Calculated properties

MnPd2Pt in P4/mmm by MS-B86bl => average DOS within approximately ±0.2 eV of the Fermi level 0.878 states/eV per atom, Fermi-surface average of v<sub>F</sub> 3.802 10⁵ m/s, spin polarization around the Fermi energy -2.93 %, highest spin magnetic moment among all atomic sites 4.015 μB
C49 ZrSi<sub>2</sub> by LDA => average DOS within approximately ±0.2 eV of the Fermi level 0.261 states/eV per atom
Li<sub>2</sub>AuAs (lithium gold arsenide) in P6<sub>3</sub>/mmc by r2SCAN => average DOS within approximately ±0.2 eV of the Fermi level 0.064 states/eV per atom
Hf<sub>2</sub>CSb in P6<sub>3</sub>/mmc by HISS => average DOS within approximately ±0.2 eV of the Fermi level 0.361 states/eV per atom
Au<sub>2</sub>GeTe<sub>3</sub> in Imm2 by LDA => average DOS within approximately ±0.2 eV of the Fermi level 0.274 states/eV per atom
AgCuSb (silver copper antimonide) in F-43m, -1.5% biaxial strain in the (001) plane by LAK => average DOS within approximately ±0.2 eV of the Fermi level 0.368 states/eV per atom, Fermi-surface average of v<sub>F</sub> 9.212 10⁵ m/s, strain energy per atom 1.578 meV/atom, mean biaxial stress (tension positive) -0.876 GPa
Ag-Cu-Al compound AgCuAl<sub>4</sub> in P3m1 by WC (remark: doubtful) => average DOS within approximately ±0.2 eV of the Fermi level 0.344 states/eV per atom
NiAlGe (nickel aluminum germanide) in F-43m, +1.6% uniaxial strain along [110] by WC => average DOS within approximately ±0.2 eV of the Fermi level 0.345 states/eV per atom, Fermi-surface average of v<sub>F</sub> 8.769 10⁵ m/s
Nb-Zn-Ga compound NbZn<sub>2</sub>Ga in P4/mmm, -1.5% uniaxial strain along [100] by r2SCAN => average DOS within approximately ±0.2 eV of the Fermi level 0.196 states/eV per atom, Fermi-surface average of v<sub>F</sub> 8.008 10⁵ m/s, strain energy per atom 2.311 meV/atom, applied uniaxial stress (σ > 0 for tension) -3.140 GPa
Zn-Pd-Ag compound Zn<sub>3</sub>PdAg in C2/c by r2SCAN+D3(BJ)+SOC => average DOS within approximately ±0.2 eV of the Fermi level 0.266 states/eV per atom
MgCa2Pt2 in Immm by PBEsol => average DOS within approximately ±0.2 eV of the Fermi level 0.409 states/eV per atom, ħω_p (directional average) 4.905 eV, orientation-averaged ρλ product 14.49 10⁻¹⁶ Ω m²
MgSi<sub>5</sub> (magnesium silicide) in P-6m2 by PBEsol+D3 => average DOS within approximately ±0.2 eV of the Fermi level 0.392 states/eV per atom
CuAu2In4 in R-3m by r2SCAN+rVV10 => average DOS within approximately ±0.2 eV of the Fermi level 0.363 states/eV per atom
Pb<sub>3</sub>Si<sub>2</sub>C<sub>3</sub> in Fmm2 by PBEsol => average DOS within approximately ±0.2 eV of the Fermi level 0.534 states/eV per atom
Ti-Ag compound TiAg<sub>2</sub> in Cmcm by r2SCAN (remark: not the ground state) => average DOS within approximately ±0.2 eV of the Fermi level 0.447 states/eV per atom, spin polarization around the Fermi energy 14.90 %, highest spin magnetic moment among all atomic sites 0.701 μB
rock-salt HfN in Fm-3m, +5.4% shear strain between [110] and [001] by SG4 => average DOS within approximately ±0.2 eV of the Fermi level 0.285 states/eV per atom, Fermi-surface average of v<sub>F</sub> 11.08 10⁵ m/s, ħω_p (directional average) 9.241 eV, orientation-averaged ρλ product 6.714 10⁻¹⁶ Ω m², shear stress 6.510 GPa [expt.: HfN (Fm-3m): plasma energy 8.01 eV (film, 295 K, Drude-Lorentz fit to published optical spectra)]